DFT results

TaVGe in Imma was studied in HSE06, where its volume equals 14.9 Å^3/atom.

The (0001) surface of VSn2 intermetallic in P6_422, #181 (t_film = 7.3 Å) was studied in HSEsol, where its density of states within about 0.2 eV of the Fermi energy equals 0.394 states/eV per atom, its near-EF spin polarization equals -39.33 % and its maximum spin magnetic moment on a single atom equals 2.728 μB.

A substitutional W impurity at the Sr site in B1 SrO (1 out of 16) was studied in SOGGA11, where its total spin magnetic moment of the cell equals 2.001 μB and its maximum spin magnetic moment on a single atom equals 1.434 μB.

Within PET-OMat-S (machine-learned potential), Cd substituting for Mo in D019 MoCo3 in P63/mmc (1 in 6) is found to have a substitution energy of 2.02 eV.

Within PBEsol, the (110) surface of ZrTi2Mn intermetallic in P4/mmm, #123 (t_film = 6.4 Å) is found to have a density of states within about 0.2 eV of the Fermi energy of 1.334 states/eV per atom.

The (100) surface of CuTa2O6 in P-1 (7.3 Å film) was studied in LDA+U (remark: not the ground state; doubtful: it includes the strain energy of another functional's geometry), where its surface energy γ equals 1.01 J/m2.

Within r2SCAN, the (010) surface of strontium magnesium antimonide Sr2MgSb2 in Cmc2_1, #36 (t_film = 8.8 Å) is found to have a CBM depth below vacuum of 2.05 eV.

A substitutional Cl impurity at the S site (site 6 of 8) in ordered Cd0.125Zn0.875S in Pm, #6 (1 out of 16) was studied in HSE06, where its calculated widest band gap in the vicinity of the Fermi level equals 2.768 eV and its calculated energy gap between occupied and unoccupied states equals 0.000 eV.

A substitutional Bi impurity at the Te site (next to 3 Ir) in rhodium iridium telluride RhIr2Te6 in C2/m, #12 (8.33% Bi substitution) was studied in HSE06, where its density of states within about 0.4 eV of the Fermi energy equals 0.230 states/eV per atom.

Hf2Ni2Zn3 intermetallic in C2/m, #12 was studied in PBEsol, where its θD from the mean sound velocity equals 325.9 K.

Within PBEsol, HfTiW2O8 in Cm is found to have a volume of 12.8 Å^3/atom.

Within PBEsol+DMFT, the potassium silver titanium selenide K2Ag2TiSe4 in C222, #21 is found to have a maximum dynamically screened moment of a d shell in the paramagnetic state of 0.020 μB and a maximum instantaneous local moment of a d shell of 1.481 μB.

Within r2SCAN, the hafnium nickel germanide HfNiGe in Pnma, #62 is found to have a lattice parameter along the a axis of 6.481 angstrom, a unit cell dimension b of 3.844 angstrom, a c of 7.260 angstrom, a theoretical density of 11.38 g cm⁻³, an average distance from each atom to its closest neighbor of 2.502 angstrom and an average bond length from Hf to its 16 closest atoms of 3.020 angstrom. Experimentally, it has a = 6.5, b = 3.81, c = 7.29 Å (quoted from experiment, on the paper's own axes).

Within PBEsol, the (110) surface of MnRu5Al4 intermetallic in P4/mmm, #123 (t_film = 4.2 Å) is found to have a calculated VBM–CBM gap of 0.00 eV.

TiBi2 intermetallic in I4/mcm, #140 was studied in PBEsol, where its bulk modulus B0 equals 82 GPa.

A substitutional Pb impurity at the Na site in cesium rubidium sodium selenide CsRbNa2Se2 in P4mm, #99 (1 out of 8) was studied in HSE06 (remark: doubtful: it includes the strain energy of another functional's geometry), where its substitution energy equals 2.63 eV.